DFT (PBEsol) gives orthorhombic TiW in #65 (-3% uniaxial deformation along [010]) an atomic volume of 15.5 Å^3/atom.
DFT (r2SCAN) predicts that cubic PtSi in #198 has an atomic volume of 15.0 Å^3/atom. Experimentally, PtSi (Pnma) has a volume of 14.95 Å³/atom (diffraction).
DFT (PBE) gives orthorhombic GaAl₄P₃As₂ in #44 (ε_biax = +3% in the (001) plane) a maximum distance from P to its first-shell neighbors of 2.433 Å and a strain perpendicular to the (001) plane of -2.892 %.
DFT (PBE) predicts that monoclinic Pb₆S₃SeTe₂ in #12 has an E_form of -0.49 eV per atom.
MACE-MPA-0 (machine-learned potential) predicts that monoclinic RuCo₆Ni in #6 has a K_0 of 209 GPa.
DFT (LDA) gives In2GaN3 in P-3m1 (+1.5% biaxial strain in the (10-10) plane) a lowest ω_opt(Γ) (< 0 if imaginary) of -48.84 cm⁻¹.
MACE-MPA-0 (machine-learned potential) predicts that orthorhombic Mn₄GaAlB₄ in #65 (remark: without LO-TO splitting) has an ω_max(Γ) of 815 cm⁻¹.
PBE+D3(BJ) predicts that trigonal ScSbTe₃ in #156 (remark: without LO-TO splitting) has an ω_max(Γ) of 294 cm⁻¹.
r2SCAN+D3(BJ)-ATM predicts that orthorhombic HfSnO₄ in #51 (ε_biax = -1.5% in the (100) plane) has a CBM effective mass of 0.75 m₀.
DFT (PBEsol) gives tetragonal Sn₄ZnSe₅ in #139 a ρ of 6.172 g/cc, a mean nearest-neighbour distance of 2.731 Å, a length of lattice vector a of 4.169 Å, a unit-cell parameter c of 28.95 Å and an average of the 6 shortest interatomic distances from the Se site of 2.932 Å.
MACE-MPA-0 (machine-learned potential) gives rhombohedral ThP₂C in #166 (remark: without LO-TO splitting) an ω_max(Γ) of 991 cm⁻¹.
DFT (PBEsol) gives hexagonal VCuO₂ in #194 (at 3 GPa) a total magnetic moment per atom of 0.49 μ_B/atom.